Relaxed structures from a DFT study of Rh on Si's site in GeSi (F-43m)

They can include metastable forms and reference structures, such as a clean host or a free molecule. Learned potentials proposed many of the starting structures, and made any amorphous part.

A periodic cell (Ge27RhSi26, charge -3), relaxed in r2SCAN:
54
Lattice="-8.3202 0 8.3202 0 8.3202 8.3202 -8.3202 8.3202 0" pbc="T T T"
Ge -2.77 5.509 2.769
Ge -8.32 5.6 2.77
Si -9.634 9.704 4.091
Si -4.157 4.158 4.178
Si -6.864 6.936 4.17
Ge -8.305 8.3 5.538
Ge -11.106 11.028 5.55
Ge -8.328 13.821 5.541
Ge -8.338 2.789 5.574
Ge -11.102 5.546 5.558
Ge -5.565 5.513 5.562
Si -4.154 6.923 6.922
Si -9.717 6.952 6.947
Si -6.933 9.714 6.934
Si -9.732 12.467 6.928
Si -6.922 4.139 6.986
Si -12.573 9.705 7.015
Ge -11.07 2.785 8.319
Ge -8.337 5.533 8.32
Ge -13.884 5.601 8.336
Ge -5.541 8.311 8.318
Ge -8.329 11.09 8.334
Ge -11.12 13.821 8.334
Ge -11.131 8.304 8.352
Ge -14.065 11.026 8.493
Si -9.717 15.252 9.63
Si -9.655 4.131 9.739
Si -6.941 6.933 9.715
Rh -15.266 9.466 9.708
Si -9.732 9.713 9.726
Si -4.151 9.715 9.704
Si -12.549 12.452 9.695
Si -6.942 12.506 9.714
Si -12.494 6.939 9.798
Ge -16.46 11.024 10.932
Ge -8.341 8.311 11.113
Ge -11.128 11.107 11.113
Ge -5.556 11.093 11.097
Ge -13.865 13.858 11.113
Ge -11.075 16.622 11.075
Ge -13.831 8.359 11.163
Si -15.278 12.458 12.442
Si -9.734 6.924 12.503
Si -12.475 9.693 12.509
Si -6.952 9.715 12.498
Si -9.698 12.499 12.468
Si -12.484 15.273 12.486
Ge -11.105 8.346 13.872
Ge -13.863 11.109 13.86
Ge -13.9 16.618 13.891
Si -9.728 9.691 15.239
Si -15.342 15.245 15.249
Si -12.502 12.496 15.286
Ge -8.378 8.35 16.576
